crystal & space group & system & method & remark & result & measured \\
\hline
tetragonal ZrTiNb₂Si₂ & P4mm, No. 99 & - & vdW-DF-cx & - & D(E) averaged from about 0.2 eV below to about 0.2 eV above EF 0.501 states/eV per atom & - \\
trigonal CdHgZn₄S₆ & P3m1, No. 156 & - & r2SCANh & - & calculated E_gap 1.8 eV & - \\
orthorhombic BaSrCa₂Ge₂ & Pmn2₁, No. 31 & cell parameters taken from BaSrCa₂Sn₂ & hybrid DFT (HSE06) & - & calculated E_gap 0.7 eV & - \\
NaYSeTe & I212121 & +0.8% biaxial strain in the (001) plane & DFT (PBEsol) & - & lowest zone-centre optic mode frequency (negative when imaginary) 49.10 1/cm; average electronic part of the relative permittivity 6.330; mean long-wavelength refractive index 2.516 & - \\
trigonal HfSnS₄ & P-3m1, No. 164 & +0.5% (0001) biaxial strain & HSE06+D3(BJ) & - & calculated E_gap 1.9 eV & - \\
WMo2O8 & P-3m1 & -3% biaxial strain in the (0001) plane & r2SCAN+rVV10 & - & strain perpendicular to the (0001) plane 5.463 % & - \\
Yb6LuScO2 & Fm-3m & - & hybrid DFT (HSE06) & - & D(E) averaged from about 0.2 eV below to about 0.2 eV above EF 0.644 states/eV per atom & - \\
rhombohedral Na₅H₄F & R-3m, No. 166 & - & DFT (PBEsol) & - & ΘD (elastic) 496.4 K & - \\
Ti3Ta & Cmcm & - & DFT (PBEsol) & - & mean atomic volume 17 Å³/atom & - \\
monoclinic AcLaTl₂Se₂S₂ & P2/m, No. 10 & strained +2.25% in shear between [010] and [100] & hybrid DFT (HSE06) & - & calculated E_gap 2.5 eV & - \\
orthorhombic MgCuO₂ & Cmme, No. 67 & - & DFT-LDA & - & D(E) averaged from about 0.4 eV below to about 0.4 eV above EF 0.261 states/eV per atom & - \\
calcite (CaCO₃) & - & at p = 2.5 GPa & hybrid DFT (HSE06) & - & calculated direct gap Eg,dir 7.307 eV & - \\
monoclinic Rb₂CN₂ & C2/m, No. 12 & - & DFT (r2SCAN) & - & lattice parameter a 6.083 Å; unit-cell parameter b 5.989 Å; cell length c 5.978 Å; D_calc 3.393 g/cm³; avg. NN distance rNN 1.919 Å; β (conventional cell) 108.5 degrees & - \\
orthorhombic Cr₂Ir & Cmcm, No. 63 & strained +1.12% in shear between [100] and [010] & DFT (r2SCAN) & - & lowest zone-centre optic mode frequency (negative when imaginary) 101.1 1/cm & - \\
trigonal GeSc₄STe₆ & P-3m1, No. 164 & - & rVV10 & without LO-TO splitting & highest-frequency Γ mode without LO–TO splitting 255 1/cm & - \\
triclinic NO₂ & P-1, No. 2 & at p = 4 GPa & optB86b-vdW & - & calculated direct gap Eg,dir 2.032 eV & - \\
orthorhombic ordered Na₀.₂₅Li₁.₇₅O & Imm2, No. 44 & - & hybrid DFT (HSE06) & - & largest normal-mode wavenumber at the simulation cell's Brillouin-zone center 678.2 1/cm & - \\
tetragonal ordered Mg₀.₅Cd₀.₅At₂ & I4₁/a, No. 88 & - & PBEsol+D3(BJ)+SOC & doubtful: it includes the strain energy of another functional's geometry & ΔEf -0.3 eV atom⁻¹ & - \\
hexagonal TaB₂ & - & - & DFT (PBEsol) & - & intrinsic resistivity at 300 K 9 μΩ·cm & resistivity 37.4 μΩ cm (298 K, probably sintered sample) \\
trigonal CaSn₂ & P-3m1, No. 164 & [11-20] axis strained uniaxially by +4.5% & DFT (r2SCAN) & without LO-TO splitting & highest-frequency Γ mode without LO–TO splitting 166 1/cm & - \\
rhombohedral CdSbSe₃ & R-3, No. 148 & - & rVV10 & - & bulk modulus 29 GPa & - \\
cotunnite HfO₂ & Pnma, No. 62 & +1.2% (001) biaxial strain & DFT-LDA & - & mean atomic volume 10 Å³/atom & unstrained HfO2 (P21/c): volume 11.53 Å³/atom (diffraction) \\
rhombohedral SrTiO₃ & R-3c, No. 167 & - & DFT (PBEsol) & - & mean atomic volume 12 Å³/atom & SrTiO3 (Pm-3m): volume 11.91 Å³/atom (diffraction) \\
ilmenite LiNbO₃ & - & - & DFT (PBEsol) & - & lowest zone-centre optic mode frequency (negative when imaginary) 168.2 1/cm & - \\
hexagonal SrP & P-62m, No. 189 & - & DFT (PBEsol) & - & calculated E_gap 0.4 eV & - \\
tetragonal LuSi₂ & I4₁/amd, No. 141 & - & WC & - & mean atomic volume 18 Å³/atom & LuSi2 (P6/mmm): volume 16.44 Å³/atom (diffraction) \\
tetragonal ordered In₀.₂Ga₀.₈N & I-4, No. 82 & - & optB88-vdW & - & calculated E_gap 1.2 eV & In0.2Ga0.8N (alloy, P63mc): band gap 2.58 eV (film, 51 nm, band-edge photoluminescence peak) \\
tetragonal Y₂AuIn & P4/mmm, No. 123 & - & DFT (r2SCAN) & - & D_calc 8.172 g/cm³; avg. NN distance rNN 3.146 Å; lattice parameter a 3.595 Å; cell length c 7.699 Å; mean Au-site bond distance (CN = 8) 3.102 Å & - \\
Ti3Mo3C4N2 & P4mm & on the lattice of Ti3Ta3C4N2 & hybrid DFT (HSE06) & - & calculated E_gap 0.0 eV & - \\
monoclinic Cs₂OsO₂Cl₄ & C2/m, No. 12 & - & SevenNet-l3i5+D3(BJ) (machine-learned potential) & - & ΔEf -1.4 eV atom⁻¹ & - \\
monoclinic Ba₂Nb₂O₇ & C2/m, No. 12 & under uniaxial strain of +3% in the [010] direction, other dimensions fixed & DFT (PBEsol) & - & ε(0) 9 & - \\
cubic ordered Mg₀.₂₅Zn₀.₇₅Se & P-43m, No. 215 & cell parameters taken from MgZn₃S₄ & hybrid DFT (HSE06) & - & calculated direct gap Eg,dir 3.274 eV & - \\